{"formula": "zirconium(II) iodide", "sg": "#160", "xc": "rev-vdW-DF2", "calculated band gap [eV]": 0.50, "experimental value": "ZrI2 (α (β-MoTe2 type), P21/m): band gap 0.1 eV (approximate, electrical)"}
{"formula": "tetragonal zircon bismuth vanadium tetraoxide", "case": "biaxial ε_∥ = -1.6%, (100) plane", "xc": "PBEsol", "calculated band gap [eV]": 2.42}
{"formula": "thallium(I) hexafluoroantimonate", "sg": "#166", "case": "initially C2/m", "xc": "LDA", "calculated band gap [eV]": 2.88}
{"formula": "MgIrLi2", "sg": "#216", "xc": "mBEEF", "calculated band gap [eV]": 0.00}
{"formula": "Ga2AlNAs2", "sg": "P-3m1", "xc": "HSE12", "calculated band gap [eV]": 0.00}
{"formula": "Mg3Nb6O11", "sg": "#164", "case": "biaxial ε_∥ = -0.75%, (10-10) plane", "xc": "evGW@r2SCAN", "calculated band gap [eV]": 1.35}
{"formula": "Au3NbS2Se2", "sg": "#35", "xc": "RS-DDH", "calculated band gap [eV]": 1.33}
{"formula": "ordered Cd0.8Zn0.2O", "sg": "#160", "xc": "HSE06", "calculated band gap [eV]": 1.08, "experimental value": "Cd0.8Zn0.2O (alloy, Fm-3m): optical gap 2.52 eV (film, Optical gap)"}
{"formula": "BeAs2", "sg": "#14", "case": "at 5 GPa", "xc": "HSE06", "calculated band gap [eV]": 1.35}
{"formula": "GaB2As3", "sg": "P63mc", "case": "-0.5% biaxial strain in the (0001) plane", "xc": "HSE06", "calculated band gap [eV]": 0.53}
{"formula": "Ti2SnPtS8", "sg": "P3m1", "xc": "HSE06", "calculated band gap [eV]": 0.88}
{"formula": "fcc Ar", "sg": "Fm-3m", "case": "at 4 GPa", "xc": "r2SCAN+D3(BJ)", "calculated band gap [eV]": 10.18, "experimental value": "Ar (Fm-3m) at ambient pressure: optical gap 12.06 eV (n=1 exciton in vacuum-ultraviolet absorption)"}
{"formula": "Na2BaNb2O7", "sg": "I4/mmm", "xc": "GW (G0W0 from HSE06)", "calculated band gap [eV]": 3.40}
{"formula": "Ga2B2As3Sb", "sg": "#156", "case": "biaxial ε_∥ = -2%, (10-10) plane", "xc": "HSE06", "calculated band gap [eV]": 0.00}
{"formula": "PuSn2", "sg": "#65", "xc": "LDA", "calculated band gap [eV]": 0.00}
{"formula": "anatase (titanium(IV) oxide)", "case": "under +2.25% shear between [001] and [100]", "xc": "GFN1-xTB (tight binding)", "calculated band gap [eV]": 1.73, "experimental value": "unstrained TiO2 (anatase, I41/amd): band gap 3.2 eV"}
{"formula": "gamma-InSe", "sg": "R3m", "xc": "HSE06+D3(BJ)", "calculated band gap [eV]": 1.16, "experimental value": "band gap 1.25 eV (γ, single crystal, 298 K, PL peak energy, exfoliated multilayer flake about 20 nm thick, photoluminescence)"}
{"formula": "C20H20S2", "sg": "#2", "case": "at 1 GPa", "xc": "HSE06+D3", "calculated band gap [eV]": 3.43}
{"formula": "WAl2", "sg": "#181", "case": "at 2 GPa", "xc": "HSE06", "calculated band gap [eV]": 0.00}
{"formula": "NaLaZr2O6", "sg": "#146", "case": "under uniaxial strain of -2.25% in the [1-100] direction, other dimensions fixed", "xc": "PBEsol", "calculated band gap [eV]": 3.95}
{"formula": "ordered PuAs0.75P0.25", "sg": "#221", "case": "biaxial ε_∥ = +1.5%, (001) plane", "xc": "HSE06", "calculated band gap [eV]": 0.00}
{"formula": "barium titanium selenide", "sg": "#156", "xc": "PBEsol", "calculated band gap [eV]": 0.50, "experimental value": "BaTiSe3 (P31c): band gap 0.2 eV (lowest absorption edge in polarised infrared transmission)"}
{"formula": "NbP", "sg": "Pnma", "xc": "HSE06", "calculated band gap [eV]": 0.00, "experimental value": "NbP (I41md): band gap 0 eV (a metal, no gap)"}
{"formula": "ZrOTe", "sg": "P63mc", "xc": "LDA (VWN)", "calculated band gap [eV]": 0.00}